Simulation summary

Q: What does HSE06 give for MnTaSe3 (space group P21/m)?
A: The density of states within about 0.2 eV of the Fermi level is 0.469 states/eV per atom and the largest spin moment on one atom is 4.133 μB.

Q: What does MACE-MPA-0 (machine-learned potential) give for BaFeMnP2 (space group I-4m2, tetragonal)?
A: The bulk modulus is 86 GPa.

Q: What does OFR2 give for Pt3Cu4 (space group R3m, rhombohedral) (at 3 GPa)?
A: The density of states within about 0.2 eV of the Fermi level is 0.494 states/eV per atom.

Q: What does HSE06 give for Sc2Ni3 (space group Cmce, orthorhombic)?
A: The bulk modulus is 125 GPa.

Task: estimate the r2SCAN result for MoTiSiC3 (space group P3m1, trigonal) (remark: doubtful: the cell is unstable against strain in DFT).
Answer: elastic constant C44 7.75 GPa and Poisson's ratio (Hill average) 0.410

Task: estimate the r2SCAN+SOC result for W6Mo3Cr3C7N5 (space group P1) (-0.5% biaxial strain in the (001) plane).
Answer: density of states within about 0.4 eV of the Fermi level 0.321 states/eV per atom

Q: What does HSE12 give for Sc8Si (space group I4/mmm, tetragonal) (remark: doubtful: it relaxed to a cell whose proportions differ from the given one's by over 8%)?
A: The calculated band gap is 0.00 eV.

Task: estimate the PBEsol result for RuW3C2N2 (space group P3m1, trigonal).
Answer: volume 10.2 Å³ per atom

Q: What does PBEsol+DMFT give for ScFeCr2O6 (space group R3, rhombohedral) (remark: not the ground state)?
A: The largest lasting moment of a d shell in the paramagnet is 4.743 μB and the largest instantaneous moment of a d shell is 4.768 μB.

Task: estimate the PBEsol result for Ba2SrRhSe6 (space group Fm-3m, cubic).
Answer: formation energy -1.03 eV per atom

Q: What does PBEsol give for In6N5As (space group P31m) (remark: without LO-TO splitting)?
A: The highest zone-center phonon frequency is 554 cm⁻¹.

Task: estimate the r2SCAN result for PbTaO3 (space group Pm-3m).
Answer: density of states within about 0.4 eV of the Fermi level 0.390 states/eV per atom

Task: estimate the MS2 result for In2GaP2As (space group Immm) (at 10 GPa).
Answer: density of states within about 0.2 eV of the Fermi level 0.450 states/eV per atom

Task: estimate the PBEsol result for BaSrAgBi (space group F-43m, cubic).
Answer: reflectance at 589 nm 49.76 %, refractive index at 589 nm 4.300, extinction coefficient at 589 nm 2.479, refractive index at 193 nm 0.843 and extinction coefficient at 193 nm 1.440

Task: estimate the SevenNet-0 (machine-learned potential) result for MnNi10 (space group C2/m).
Answer: volume 10.9 Å³ per atom

Q: What does r2SCAN give for calcium digermanide (CaGe2) (space group P42/mnm, tetragonal)?
A: The volume is 32.7 Å³ per atom.

Q: What does r2SCAN give for Ta2Ag2C (space group R-3m, rhombohedral)?
A: The volume is 15.5 Å³ per atom.

Q: What does revTPSS give for CoRhCl6 (space group R-3, rhombohedral) (at 12 GPa)?
A: The largest spin moment on one atom is 0.000 μB.

Task: estimate the PBEsol+DMFT result for MnCoPd2Ni8 (space group P-1).
Answer: largest lasting moment of a d shell in the paramagnet 3.750 μB and largest instantaneous moment of a d shell 3.870 μB

Task: estimate the r2SCAN result for silver thiophosphate (Ag3PS4) (space group Pmn21, orthorhombic) (-3.6% uniaxial deformation along [010]).
Answer: lattice constant a 7.723 Å, lattice constant b 6.685 Å, lattice constant c 6.624 Å, density 4.689 g/cm³, mean distance to the nearest neighbour 2.224 Å and shortest distance from S to its first shell of neighbours 2.041 Å
As measured, Ag3PS4 (Pmn21) has a = 7.638, b = 6.853, c = 6.498 Å (single crystal, 296 K, single-crystal XRD, on the paper's own axes).

Q: What does r2SCAN give for VAu2 (space group Cmcm, orthorhombic) (biaxially strained by -1.5% in the (001) plane, cell otherwise fixed) (remark: doubtful: the cells may differ in a second way, such as a distortion that only some of them made, so their differences needn't come from the stated change)?
A: The density of states within about 0.4 eV of the Fermi level is 0.596 states/eV per atom.

Task: estimate the MS2 result for As5P3 (space group P1, triclinic) (P1 chemical order, 58% hetero-pairs).
Answer: calculated band gap 0.25 eV

Task: estimate the r2SCAN result for MgCoFe2B (space group P4/mmm, tetragonal).
Answer: density of states within about 0.2 eV of the Fermi level 0.922 states/eV per atom, spin polarisation near the Fermi level -62.13 % and largest spin moment on one atom 2.490 μB

Q: What does HSE06+D3(BJ) give for C14H22Cl2Cu2N4O2 (space group P-1, triclinic) (at 6 GPa) (remark: doubtful: the cell isn't fully relaxed)?
A: The calculated band gap is 1.45 eV.

Q: What does SevenNet-0 (machine-learned potential) give for Y4SiPTeSe (space group Imma, orthorhombic) (C2/m chemical order, 50% hetero-pairs)?
A: The volume is 25.7 Å³ per atom.

Task: estimate the r2SCAN+D4+SOC result for C10H6Te2 (space group P-1, triclinic) (biaxial ε_∥ = -1.2%, (001) plane).
Answer: hole mass (harmonic mean over directions) 1.890 m_e

Q: What does r2SCAN+rVV10 give for C4H12F4O2S2Pb2 (space group P-1, triclinic) (at 4.5 GPa)?
A: The volume is 9.5 Å³ per atom.

Q: What does MACE-MPA-0 (machine-learned potential) give for PdNi6Si4 (space group P3m1, trigonal)?
A: The bulk modulus is 163 GPa.

Q: What does MS-PBEl give for SrLaPt2P2 (space group P-3m1, trigonal) (biaxial ε_∥ = +1%, (0001) plane)?
A: The density of states within about 0.2 eV of the Fermi level is 0.205 states/eV per atom, the energy relative to the unstrained cell is 3.424 meV/atom and the mean in-plane stress, positive in tension is 2.597 GPa.

Task: estimate the r2SCAN+SOC result for BaHg2 (space group Imma, orthorhombic).
Answer: density of states within about 0.4 eV of the Fermi level 0.672 states/eV per atom

Task: estimate the PET-OMat-S (machine-learned potential) result for Pt2Se3 (space group R-3m, rhombohedral) (remark: doubtful: it includes the strain energy of another functional's geometry).
Answer: formation energy -0.36 eV per atom

Task: estimate the LDA result for C3H3BrN2O3 (space group P21/m, monoclinic) (biaxially strained by +1% in the (001) plane, cell otherwise fixed) (remark: doubtful).
Answer: mean electron effective mass 5.50 electron masses